Ca2ScVO6 (space group I4/m), +2% biaxial strain in the (001) plane, other dimensions held / DFT (LDA) / effective mass of electrons: 0.89 mₑ
Ge₂SnN₄ (space group Pm, #6) / PET-OMat-S (machine-learned potential) (remark: without LO-TO splitting) / ω_max(Γ): 842 cm⁻¹
TiNbNi₄ (space group F4̄3m, #216) / DFT-PBEsol (remark: doubtful) / density of states within about 0.2 eV of the Fermi energy: 1.563 states/eV per atom
ordered Hf₀.₅Ti₁.₅N (space group Amm2, #38) / DFT (LDA) / computed band gap Eg: 0.00 eV
cubic spinel germanium(IV) nitride / DFT-PBEsol (remark: without LO-TO splitting) / ω_max(Γ): 826 cm⁻¹; vs expt.: highest zone-centre phonon = 854 cm⁻¹ (polycrystal, Raman)
HfMoS₄ (space group Cm, #8) / optB88-vdW / density of states within about 0.2 eV of the Fermi energy: 0.559 states/eV per atom
orthorhombic chromium orthovanadate / DFT (LDA) / max. atomic spin moment ms: 2.532 μB; vs expt.: ordered moment = 2.1 μB (powder, for Cr, 4.2 K, low-resolution neutron diffraction)
CsNaTa2O6 (space group P4/mmm) / DFT-PBEsol / formation energy per atom: -2.57 eV per atom
LiCl (space group P63mc), +4.5% shear strain between [0001] and [11-20] / DFT-PBEsol / softest optical mode frequency at q = 0 (negative if unstable): 72.75 cm⁻¹ / mean high-frequency relative permittivity: 2.541 / n∞ (orientational average): 1.594; vs expt.: unstrained LiCl (Fm-3m): electronic permittivity = 2.78, refractive index = 1.662 (at 589.3 nm, immersion method)
D022 titanium trialuminide, -1.6% uniaxial strain along [110] / DFT-PBE / density of states within about 0.2 eV of the Fermi energy: 0.425 states/eV per atom / average Fermi velocity: 4.719 10⁵ m/s / ΔE vs. the undeformed cell: 3.541 meV per atom / uniaxial stress (tension positive): -4.387 GPa
MgZn₅O₆ (space group R3, #146) / MACE-MPA-0 (machine-learned potential) / bulk modulus K: 129 GPa
Cs₂PtBr₃F₃ (space group Fmm2, #42) / PET-MAD-S 1.6 (machine-learned potential) / formation energy per atom: -1.84 eV per atom